Calculated properties

Formula  Space group  System  Functional  Remark  Result  lab value
Al<sub>2</sub>CaC<sub>2</sub>  P-3m1, trigonal  biaxially strained by -3.6% in the (0001) plane  PBEsol on HSE06 bands + spin-orbit coupling  -  directionally averaged electron mobility at 300 K 173.4 cm² V⁻¹ s⁻¹; mean electron mobility in the plane of strain at 300 K 231.4 cm² V⁻¹ s⁻¹; 300 K electron mobility, perpendicular to the plane of strain 57.21 cm² V⁻¹ s⁻¹; orientation-averaged mobility of holes at 300 K 80.24 cm² V⁻¹ s⁻¹; mean in-plane hole mobility at 300 K (plane of strain) 96.08 cm² V⁻¹ s⁻¹; μ<sub>h</sub> (300 K, perpendicular to the strained plane) 48.56 cm² V⁻¹ s⁻¹  -
Ga4Al3N3Sb4  R3m  -  PET-OMAD-S (machine-learned potential)  -  min. optical phonon freq. at Γ (imag. as negative) 26.80 cm^-1  -
ordered In<sub>0.2</sub>Al<sub>0.8</sub>P  R3m, rhombohedral  -  vdW-DF3-opt2  doubtful: it includes the strain energy of another functional's geometry  enthalpy of formation -0.54 eV/atom  -
CuLaSe<sub>2</sub>  Pmma, orthorhombic  -  HSE06  -  enthalpy of formation -1.44 eV/atom  -
SnTl<sub>2</sub>ZnAs<sub>4</sub>  I-42m, tetragonal  -  PBEsol  -  average volume per atom 27.5 Å3/atom  -
HfRuCoP2  I-4m2  -  MS1  -  density of electronic states g(E) within roughly 0.2 eV on either side of the Fermi level 0.362 states/eV per atom  -
zircon (ZrSiO<sub>4</sub>)  -  biaxially strained by +1% in the (110) plane  TPSSh  -  theoretical minimum direct energy gap 6.063 eV  -
Cu<sub>4</sub>PdSc  F-43m, cubic  -  r2SCAN+rVV10  -  enthalpy of formation -0.36 eV/atom  -
Pd7In  I4/mmm  +1% uniaxial strain along [100]  vdW-DF-C09  -  theoretical electronic band gap 0.00 eV  -
PdScSi  P6<sub>3</sub>/mmc, hexagonal  same cell size and shape as LaPdSi  r2SCAN  -  average nearest-neighbor distance ⟨d<sub>NN</sub>⟩ 2.723 Å; average nearest-neighbor distance at the 12-coordinate Sc site 3.273 Å  -
W<sub>2</sub>NbCN<sub>2</sub>  Cm, monoclinic  -  SevenNet-0 (machine-learned potential)  -  min. optical phonon freq. at Γ (imag. as negative) 97.92 cm^-1  -
In2O3  P63/mmc  -  HSE06  -  theoretical minimum direct energy gap 2.651 eV  In2O3 (cubic bixbyite, Ia-3): band gap 2.7 eV (single crystal, photoemission)
ordered Zn<sub>2</sub>PtIn<sub>0.5</sub>Al<sub>0.5</sub>  P-6m2, hexagonal  -  HSE06  -  average volume per atom 16.7 Å3/atom  -
PtNb<sub>4</sub>  Fmmm, orthorhombic  -  PBEsol  -  density of electronic states g(E) within roughly 0.2 eV on either side of the Fermi level 1.023 states/eV per atom; VRH shear modulus G 58.99 GPa; Young's modulus (Voigt–Reuss–Hill average) 161.3 GPa; Poisson's ratio ν<sub>H</sub> in the Hill approximation 0.368; v<sub>L</sub> (polycrystal) 5.038 km s⁻¹; transverse elastic wave velocity in the polycrystal 2.305 km s⁻¹  -
ZrY<sub>2</sub>N<sub>2</sub>  R-3m, rhombohedral  -  r2SCAN+D3(BJ)  -  average volume per atom 16.8 Å3/atom  -
ordered LuScS<sub>2</sub>Br<sub>1.5</sub>Cl<sub>0.5</sub>  Fmm2, orthorhombic  -  r2SCANh  -  theoretical electronic band gap 3.15 eV  -
Al3Te2Se  C2/m  -  SevenNet-l3i5 (machine-learned potential)  -  highest phonon frequency at q = 0 for the cell used in the calculation 261.4 cm^-1  -
Bi<sub>2</sub>AsS  R-3m, rhombohedral  -  r2SCAN  -  average volume per atom 26.2 Å3/atom  -
AgSr<sub>2</sub>P  R-3m, rhombohedral  -  rMS-RPBEl  doubtful  directional harmonic mean hole mass ⟨1/m<sub>h</sub>*⟩⁻¹ 0.837 m_e  -
B2 GaRh  Pm-3m, cubic  -  r2SCAN  -  average volume per atom 13.5 Å3/atom  volume 13.55 Å³/atom (diffraction)
ordered LiGa<sub>0.5</sub>Al<sub>0.5</sub>O<sub>2</sub>  I-4, tetragonal  -  LDA+U  -  theoretical electronic band gap 4.29 eV  -
CdZn3GeO6  R3m  on the lattice of CdZn3SnO6  r2SCAN  without LO-TO splitting  ω<sub>max</sub>(Γ) 560 cm^-1  -
AlAuS<sub>2</sub>  I-42d, tetragonal  -  WC  -  theoretical electronic band gap 0.72 eV  -
ordered In<sub>0.5</sub>Al<sub>0.5</sub>Bi  R3m, rhombohedral  -  PBEsol  -  average volume per atom 34.9 Å3/atom  -